DFT results

- TiW3Co8 (No. 115): PBEsol (remark: doubtful) magnetization M 0.17 μB/atom
- rock-salt barium selenide, +1.5% equibiaxial strain in (001): PBEsol volume per atom 36.5 Å^3/atom; vs observed: unstrained BaSe (Fm-3m): volume 35.94 Å³/atom (diffraction)
- Ni2MoO6 (No. 136): r2SCAN highest spin magnetic moment among all atomic sites 1.040 Bohr magnetons
- Y3Si6N11 (No. 100): HSE06@PBE calculated minimum direct band gap 4.490 eV